InSn3 (Fm-3m) (+0.8% uniaxial strain along [111]) was studied in PBEsol, where its calculated band gap Eg equals 0.00 eV. NbMoN2 (Cm) (+2% biaxial strain in the (001) plane, other dimensions held) was studied in revPBE, where its calculated band gap Eg equals 0.00 eV. F6MnNaV (P4_2nm) (-0.5% isotropic strain within the (001) plane) was studied in PBEsol, where its calculated band gap Eg equals 0.00 eV. Cl2CuH4O2 (C2/m) was studied in HSE03 (remark: not the ground state), where its calculated band gap Eg equals 2.73 eV. Within PBE, Br6CdGe2 (P-3m1) is found to have a calculated band gap Eg of 2.19 eV. Within HSE06@PBE, Al3As2Sb (Cm) (+2% isotropic strain within the (001) plane) is found to have a calculated band gap Eg of 1.75 eV. Within GW (G0W0 from PBE), HfPtS2Se2 (Pm) ([010], [100] shear strain component = +3%) is found to have a calculated band gap Eg of 1.08 eV. N2NbTi (P-6m2) was studied in PBEsol, where its calculated band gap Eg equals 0.00 eV. As measured, InN (P63mc) has a band gap of 0.7 eV (photoluminescence). B1 InN was studied in LDA (remark: doubtful: the gap is so narrow that the bands may be crossed or inverted), where its calculated band gap Eg equals 0.08 eV. SnGeSi6 (P-42m) (at 6 GPa) was studied in r2SCAN, where its calculated band gap Eg equals 0.18 eV. In the lab, MnNi (L1_0, P4/mmm) shows a band gap of 0 eV (a metal, no gap). Within PBEsol, MnNi (Amm2) is found to have a calculated band gap Eg of 0.00 eV. CaNa2O4Si (I-42m) was studied in BLYP, where its calculated band gap Eg equals 4.07 eV. Within AM05, CrMoN4W2 (P-3m1) (-3% [0001] uniaxial strain) (remark: doubtful) is found to have a calculated band gap Eg of 0.00 eV. Within r2SCAN, BiCl2PrTe2 (P4mm) is found to have a calculated band gap Eg of 0.48 eV. CaCdFP (P4/nmm) was studied in B3LYP, where its calculated band gap Eg equals 2.46 eV. AsBrNa4 (I4/mmm) (-1% isotropic strain within the (001) plane) was studied in LDA, where its calculated band gap Eg equals 0.00 eV.